CoAg (Fdd2); EAM (force field); bulk modulus B_0: 142 GPa
actinium mononitride (P6₃mc, #186); GGA-PBEsol; bulk modulus B_0: 82 GPa
L12 trinickel silicide, in the Ni₃Ge lattice; GGA-PBEsol; bulk modulus B_0: 186 GPa
hexagonal-diamond germanium; AM05; bulk modulus B_0: 69 GPa [experiment: Ge (diamond cubic, Fd-3m): bulk modulus = 75.8 GPa]
I₆SbY (R3, #146); PET-MAD-S 1.6+D3(BJ) (machine-learned potential); bulk modulus B_0: 11 GPa
Al4NbC4 (P-3m1); SevenNet-0 (machine-learned potential); bulk modulus B_0: 177 GPa
AlAs₇In₆ (I4̄m2, #119); PET-OMAD-S (machine-learned potential); bulk modulus B_0: 55 GPa
HfN (Fm-3m), on the lattice of TiN; GGA-PBEsol; bulk modulus B_0: 637 GPa [experiment: unstrained HfN (rock salt, Fm-3m): bulk modulus = 306 GPa]